Simulation summary

- Hf₂Al₃C₄ (P6₃/mmc): r²SCAN density 7.65 g/cm³, energy above competing phases 0 meV/atom, cohesive energy 6.61 eV/atom, states at Fermi level 0.09 per eV per atom
- SrPb₄Te₅ (I4/mmm): HSE computed band gap 1.45 eV
- MgBe₂Se₃ (Cmc2₁): HSE computed band gap 4.37 eV
- KFeO2 (Pna21): r²SCAN+U volume 16.1 Å³ per atom [lab value: KFeO2 (Pbca): volume 15.55 Å³/atom (diffraction)]
- LiMg₂Co₅Ge₂ (R3̄m): r²SCAN largest atomic moment 1.17 μB, magnetisation 0.00 T, size of the spin polarisation at Fermi level 0.0 %
- Al₂GeAs₂Te (R3m): r²SCAN formation energy -0.32 eV per atom
- CoTaO4 (I41md): r²SCAN+U largest altermagnetic splitting 0.38 eV, mean altermagnetic splitting 0.070 eV, lead of the best altermagnetic order over the best other 5.6 meV per magnetic atom
- KSiBO₄ (C2): DD-r²SCANH excess of the least direct gap over the band gap by DD-r2SCANH 0.32 eV
- YBe2Si2 (P4/nmm): r²SCAN computed band gap 0.00 eV
- La(CN₂)Cl (P2₁/m): HSE computed band gap 4.66 eV
- YbMgSn (P6₃mc): r²SCAN net magnetic moment 0.00 μB per atom
- Li₂NiIO₆ (P1): r²SCAN+U density 4.76 g/cm³, energy above competing phases 15 meV/atom
- Mg(OH)₂ (Pmn2₁): GGA-PBE formation energy -1.67 eV per atom [lab value: Mg(OH)2 (P-3m1): formation enthalpy -924.8 kJ/mol (298.15 K, assessed experimental reference value)]
- EuClF (P-62m): r²SCAN+U, with Eu²⁺ and U = 5 eV position of the lowest empty 4f level by r2SCAN+U 13.3 eV, position of the highest filled 4f level by r2SCAN+U 2.9 eV
- K₂PH₂ (Cm): GGA-PBEsol volume 22.4 Å³ per atom
- Rb3TmO3 (C2/m): r²SCAN (remark: 4f moments left out) net magnetic moment 0.00 μB per atom
- LaYSc₂O₆ (Pmn2₁): GGA-PBE volume 13.0 Å³ per atom
- MnTiBr₄ (P3̄m1): r²SCAN+U+rVV10 computed band gap 2.09 eV
- TlSnSbSe3 (P3m1): r²SCAN+rVV10 formation energy -0.40 eV per atom
- SrMgPd (Pnma): GGA-PBE volume 25.4 Å³ per atom
- Cs₂TlAsCl₆ (Fm3̄m): r²SCAN formation energy -1.51 eV per atom
- KBa₂Cd₂Pb₄ (Cmcm), without spin polarization: r²SCAN density 6.76 g/cm³, cohesive energy 2.47 eV/atom, states at Fermi level 0.43 per eV per atom
- LaIrC₂ (P4₁): GGA-PBE volume 15.3 Å³ per atom
- Hf3Ni2 (P4/mbm): r²SCAN volume 17.1 Å³ per atom
- CoSiO₃ (C2/c): r²SCAN+U largest atomic moment 2.64 μB, magnetisation 0.00 T, lead of parallel spins over the best other order -1 meV per magnetic atom
- CsNaSiO₃ (C2/m): r²SCAN formation energy -2.44 eV per atom
- SrRh₂H₇ (Fd3̄m): r²SCAN net magnetic moment 0.00 μB per atom
- YBiCl₆ (P6̄): HSE computed least direct gap 4.44 eV
- Y₃Co₁₃B₂ (P6/mmm): r²SCAN density 7.60 g/cm³, energy above competing phases 52 meV/atom, cohesive energy 4.95 eV/atom, states at Fermi level 0.91 per eV per atom
- KGeOsO₅ (C2/c): r²SCAN net magnetic moment 0.25 μB per atom
- LiBiPd₂O₄ (P4/nmm): r²SCAN net magnetic moment 0.00 μB per atom
- MnPdSi (P6̄2m): r²SCAN density 7.37 g/cm³, cohesive energy 4.52 eV/atom, states at Fermi level 0.41 per eV per atom